crystal; symmetry; case; method; remark; calculated Eg [eV]; observed
MnRhLi2; #225; pressure: 3 GPa; PBE; -; 0.00; -
O3-type sodium thiochromite; #166; -; PBE; -; 1.00; -
ZrSSe; P3m1; -; PBEsol; doubtful: the gap is so narrow that the bands may be crossed or inverted; 0.05; ZrSSe (alloy, P-3m1): band gap 1.32 eV (optical absorption)
Mo2CoNi; #47; at the lattice parameters of Fe2CoNi; LDA; -; 0.00; -
Ga3AlPSb3; #8; +1.2% shear, axes [100] and [010]; PBE; -; 0.00; -
WMoO6; Imma; -; HSE06@PBE; -; 1.83; -
Ba2HfRuO6; #123; +1.6% isotropic strain within the (001) plane; LAK; not the ground state; 0.00; -
TiTa; #65; -; revTPSS; -; 0.00; -
SnGeSTe; #160; -; rev-vdW-DF2; -; 0.36; -
cubic CsTlCl3; Fm-3m; -; HSE06@PBE; -; 1.00; CsTlCl3 (double perovskite): band gap 2.5 eV (indirect)
LiLa2RuO6; #14; -1.5% isotropic strain within the (010) plane; vdW-DF2; -; 0.35; -
low quartz (silicon(IV) oxide); -; +2% [0001] uniaxial strain, lateral dimensions fixed; PBEsol; -; 5.65; unstrained SiO2 (quartz, P3121): band gap 9.0 eV (approximate)
TiTaSi; #62; at the lattice parameters of HfTaSi; AM05; -; 0.00; -
Ge2As2Te5; #156; -; HSE06; -; 0.00; -
Mg3S2Te; P3m1; -; HSE06; -; 2.11; -
ordered Sn0.2Si0.8C; #156; -3% [1-100] uniaxial strain, lateral dimensions fixed; HSE06; -; 1.12; -
Ta2HfNbV2C4; #6; -; AM05; -; 0.00; -
strontium zirconium trioxide (SrZrO3); #74; +2.4% shear, axes [010] and [001]; PBE; -; 3.65; -
PdNi6Cu2Sn3; P-3m1; -1.5% biaxial strain in the (0001) plane; PBE; -; 0.00; -
Hf2ZrS2Se4; -; sheet; PBE; -; 0.64; -
TaCSi; #43; pressure: 1.5 GPa; revTPSS; -; 0.00; -
ScBiO2Te; I4mm; -; HSE06; -; 1.10; -
Cs6O2BrI; P4/mmm; -; GW (G0W0 from PBE); -; 1.10; -
WPtPd2Si4; #6; at the lattice parameters of CoPtPd2Si4; BLYP; -; 0.00; -
Na4PNF2; #156; pressure: 9 GPa; LAK; -; 0.00; -
rutile hafnium(IV) oxide; #136; -; HSE06; -; 5.71; HfO2 (phase not stated): band gap 6.0 eV (gate oxide)
GaAsP2; -; 2D sheet, uniaxially strained by +1.5% along a shortest lattice vector, transverse dimensions unchanged; r²SCAN; -; 0.55; -
BaSrHf2O6; Pmm2; -; HSE06@PBE; -; 5.39; -
ordered WS0.5Se1.5; #187; -; HSE06@PBE; -; 1.01; -
TiPb2O6; #21; -; r²SCAN; -; 1.90; -
InSbS3; -; sheet; HSE06@PBE; -; 2.09; -
FeCoPt; #44; uniaxial strain ∥ [010]: +2%; RPBE; -; 0.00; -